Calculated properties

- Ga7 In1 S2 Se6 [P3m1], uniaxial strain ∥ [11-20]: -1%: HSEsol+SOC calculated lowest direct bandgap 1.747 eV
- Cd2 Mg1 Te3 [Cmc2<sub>1</sub>], uniaxial strain ∥ [001]: -2.25%: HSE06 calculated lowest direct bandgap 2.144 eV
- N (nitrogen) [C2/c]: TASK calculated lowest direct bandgap 8.671 eV [expt.: N2 (Pa-3): optical gap = 8.5 eV (film, 6 K, VUV absorption)]
- CdAs<sub>2</sub> (cadmium diarsenide) [I4<sub>1</sub>22], uniaxial strain ∥ [110]: -0.8%: HSE06 calculated lowest direct bandgap 1.480 eV
- chalcopyrite silver indium sulfide [I-42d]: HSEsol+SOC calculated lowest direct bandgap 1.403 eV [expt.: band gap = 1.87 eV (300 K)]
- Cs1 O4 Rb2 Tc1 [I-4]: HSE06 calculated lowest direct bandgap 2.602 eV
- Al2 Ga1 N4 Sc1 [P3m1], +1% axial strain along [0001] at fixed cross-section: HSE06 calculated lowest direct bandgap 4.258 eV
- Ge3 O4 [P2<sub>1</sub>/c], uniaxial strain ∥ [001]: +1.5%: mTASK calculated lowest direct bandgap 3.824 eV
- ZnSe [R3m], on the lattice of ZnS: HSE06 calculated lowest direct bandgap 3.182 eV [expt.: unstrained ZnSe (F-43m): band gap = 2.58 eV (298 K)]
- Cd1 Mg1 O4 Zn2 [P3m1]: PBEsol calculated lowest direct bandgap 0.420 eV
- Br2 I2 In2 Pb1 [C2/m]: r2SCAN calculated lowest direct bandgap 1.979 eV
- Au1 Ga1 Ti1 [F-43m], (001) plane strained biaxially by -3.6%, remaining dimensions unchanged: HSE06 calculated lowest direct bandgap 1.339 eV